Computed values

MgIn2GaSn2 (Ibam, No. 72)
functional: DFT-HSE06
remark: doubtful
N(E) within ~0.4 eV of EF: 0.315 states/eV per atom

OI-HfO2, +4.5% shear deformation between [001] and [010]
functional: DFT-HSE06
theoretical Eg^dir: 6.138 eV
lab value: unstrained HfO2 (monoclinic, P21/c): smallest direct gap 5.61 eV (powder, 300 K, diffuse reflectance)

SrCd2Sb2 (P-3m1, No. 164), using the SrCd2As2 cell parameters
functional: DFT-r2SCAN
bulk modulus B0: 86 GPa

Co4CuAl5 (R-3m), +2% biaxial strain in the (0001) plane
functional: DFT-PBEsol
N(E) within ~0.2 eV of EF: 0.585 states/eV per atom
E_strained − E_unstrained: 11.28 meV per atom
direction-averaged in-plane stress σip (positive for tension): 7.526 GPa